[DFT (PBEsol)] sperrylite (As₂Pt): formation energy from the elements = -0.55 eV atom⁻¹ [experimental value: formation enthalpy -175.7 kJ/mol, or -0.6071 eV/atom (powder, 298 K, torsion effusion decomposition pressures)]
[DD-RSH-CAM with spin-orbit coupling] Ag2In2GeS6 (space group Cc): calculated bandgap energy = 2.54 eV [experimental value: optical gap 2.0 eV (single crystal, 200 K)]
[r²SCAN+U] K3Sc2V2F13 (space group I4/mmm): calculated minimum vertical gap between the valence and conduction bands = 1.78 eV
[r²SCAN+rVV10] AgAsMn₂Se (space group Cm): formation energy from the elements = -0.41 eV atom⁻¹
[HSE06 hybrid DFT] Cs₂PtTe (space group P3̄m1): calculated bandgap energy = 0.97 eV
[r²SCAN+U] K4MnCl6 (space group Im-3m): formation energy from the elements = -2.04 eV atom⁻¹
[PBE+U] Mn₅O₆Sr (space group P31m): formation energy from the elements = -2.16 eV atom⁻¹
[HSE06 hybrid DFT] Na₅NbO₈Sm₂ (space group P2/m) (remark: 4f levels left out): calculated bandgap energy = 5.29 eV
[DFT (PBE)] BeCa₂P₂ (space group Ibam): formation energy from the elements = -1.01 eV atom⁻¹
[DFT (PBE)] ScMn6Ga2Ge4 (space group P6/mmm): volume per atom = 14.1 Å3/atom
[r2SCAN meta-GGA] Fe₃O₆Ti (space group R3): calculated density = 5.10 g/cm³, atomization energy per atom = 5.69 eV atom⁻¹
[HSE06 hybrid DFT] F₃I (space group Pnma): calculated bandgap energy = 3.58 eV
[r2SCAN meta-GGA] EuPtRh (space group Imma): site magnetic moment (max.) = 6.76 μ_B, saturation magnetization = 1.39 T, absolute value of the spin polarization at E_F = 71 %, energy gain of the FM state over the most stable alternative spin configuration = 34 meV per magnetic atom
[r²SCAN+U] O₄TiV (space group Pmc2₁): calculated density = 4.08 g/cm³, energy relative to competing phases = 64 meV/atom
[r²SCAN+rVV10] AuInSe2 (space group Ibam): calculated bandgap energy = 1.55 eV
[r²SCAN+rVV10] BaZnSi (space group P63/mmc): volume per atom = 26.5 Å3/atom [experimental value: volume 26.90 Å³/atom (diffraction)]